formula & space group & case & method & remark & computed band gap [eV] & experiment \\
\hline
NaLiCu$_{2}$TiSe$_{4}$ & P$\bar{4}$2m & - & DFT (PBEsol) & - & 1.3 & - \\
InScO$_{3}$ (100) & C2/m & 11.5 Å thick & DFT (PBEsol) & - & 2.0 & - \\
δ-GaSe & P63mc & sheet, 3 layers & HSE06@PBE & - & 2.0 & GaSe (P63mc): band gap = 3.5 eV (film, 1 layer, 77 K, scanning tunnelling spectroscopy) \\
ZrAsBr & P3m1 & two-dimensional (2D) nanosheet, number of layers: 2 & HSEsol & - & 1.5 & - \\
Cs$_{4}$Bi$_{3}$Cl$_{3}$ & Cm & - & DFT (PBEsol) & - & 0.0 & - \\
wurtzite silicon carbide (10$\bar{1}$0) & - & H-terminated 8.0 Å slab & RPBE & - & 3.0 & bulk SiC (2H, P63mc): band gap = 3.3 eV (298 K, indirect, approximate) \\
Zn$_{6}$Se$_{3}$Te$_{2}$S & P1 & - & PBE+rVV10L+U & - & 0.7 & - \\
SrPbZrTiO$_{6}$ & Pm & - & PBEsol0 & - & 4.9 & - \\
Sc$_{3}$Al$_{2}$N$_{5}$ (100) & C2/m & 8.8 Å thick & DFT (r2SCAN) & - & 1.2 & - \\
TaWCO (11$\bar{2}$0) & P3m1 & 4.5 Å thick & DFT (PBE) & - & 0.0 & - \\
rutile hafnia (001) & - & 9.6 Å thick & HSE06@PBE & - & 5.5 & bulk HfO2 (monoclinic, P21/c): band gap = 5.7 eV \\
Sb2SeTe2 & R3m & sheet, 1 layer & HSE06@PBE & - & 1.2 & bulk Sb2SeTe2 (alloy, R-3m): band gap = 0.38 eV (4.2 K, infrared transmission) \\
HfZr$_{2}$SnO$_{8}$ & I$\bar{4}$ & - & HSE06@PBE & - & 5.5 & - \\
1T-SnSSe & - & two-dimensional (2D) nanosheet, number of layers: 4 & PBE0@PBE & - & 1.8 & SnSSe (alloy, P-3m1): band gap = 1.59 eV (nanostructure, diffuse reflectance) \\
CaMoO4 & I41/a & - & DFT (PBE) & - & 3.3 & band gap = 4.5 eV (tetragonal scheelite, single crystal, optical absorption) \\
Mn (manganese) & Fm$\bar{3}$m & (110) surface, 16.1 Å thick & DFT (PBEsol) & doubtful & 0.0 & bulk Mn (P4132): band gap = 0 eV (a metal, no gap) \\
hübnerite (manganese tungstate) & - & (001) surface, 10.0 Å thick & SCAN & - & 1.5 & - \\
zinc-blende GaAs & F-43m & - & HSEsol & - & 0.9 & band gap = 1.42 eV (zincblende, 297 K, earlier measurement quoted from literature) \\
SrCuO2 & Cmcm & - & WC & - & 0.0 & band gap = 1.42 eV (single crystal, 300 K, polarized absorption) \\
Ba4In2S5Te2 & P4/mbm & (100) surface, 8.5 Å film & PBE0@PBE & - & 3.7 & - \\
TiSnS$_{2}$Se$_{2}$ & P2/m & - & MS2 & - & 0.0 & - \\
AlSb (aluminum antimonide) & - & (110) surface, 13.2 Å thick & hybrid DFT (HSE06) & - & 1.3 & bulk AlSb (F-43m): band gap = 1.6 eV (300 K) \\
3R-WS2 & R3m & sheet, 2 layers & hybrid DFT (HSE06) & - & 2.0 & WS2 (R3m): optical gap = 2.12 eV (nanostructure, 1 layer, 12 K, reflection contrast) \\
Si$_{2}$Sb$_{3}$AsO$_{14}$ & P3 & - & DFT (PBE) & - & 1.8 & - \\